Computed values

Q: What does r2SCAN give for the (10-10) surface of Ag2V3S6Te (space group P-62m) (9.4 Å film)?
A: The density of states within about 0.2 eV of the Fermi energy is 0.400 states/eV per atom.

Task: estimate the HISS result for the (100) surface of Ag2Se (space group Pnma) (10.5 Å film) (remark: doubtful: the cells may differ in a second way, such as a distortion that only some of them made, so their differences needn't come from the stated change).
Answer: calculated direct band gap 1.476 eV
Experiment gives bulk Ag2Se (P212121) a band gap of 0.2 eV (polycrystal).

Q: What does r2SCAN+rVV10 give for a (100) slab of Li2SnO3 (space group No. 36) (slab thickness = 15.1 Å)?
A: The ionization energy is 6.54 eV.

Task: estimate the PBEsol result for a substitutional Bi impurity at the Al site in AlPt3 (space group I4/mcm) (1 in 8).
Answer: density of states within about 0.4 eV of the Fermi energy 0.517 states/eV per atom

Q: What does SG4 give for Zn_Ag in CaYAgCu (space group No. 216) (1 of 8 replaced)?
A: The density of states within about 0.4 eV of the Fermi energy is 0.695 states/eV per atom.

Task: estimate the PBEsol result for Ni2AuZn (space group No. 59).
Answer: Debye temperature ΘD from the average sound velocity 284.4 K

Q: What does r2SCAN give for the (100) surface of PtPd3Ni4 (space group I4/mmm) (7.5 Å film)?
A: The magnetization M is 0.67 μB per atom.

Task: estimate the PBEsol result for CaFeO2 (space group No. 123).
Answer: volume 11.5 Å3/atom
As measured, it has a volume of 12.69 Å³/atom (diffraction).

Task: estimate the PBEsol+DMFT result for a (100) slab of PrMnGe (space group No. 129) (slab thickness = 4.0 Å) (remark: 4f levels left out).
Answer: calculated energy gap 0.00 eV

Q: What does r2SCAN+D3(BJ) give for neutral Va_Au (site 3 of 3) in Ba2MgAu4Zn3 (space group No. 115) (periodic cell with 30 atoms)?
A: The density of states within about 0.4 eV of the Fermi energy is 0.481 states/eV per atom.

Q: What does OFR2 give for Zr_Al (site 1 of 2) in D022 TiAl3 (space group No. 139) (1 of 27 replaced)?
A: The density of states within about 0.4 eV of the Fermi energy is 0.476 states/eV per atom.

Q: What does rVV10 give for Ti_In (site 2 of 2) in In3Te4 (space group No. 166) (1 of 12 replaced)?
A: The substitutional energy is -0.67 eV.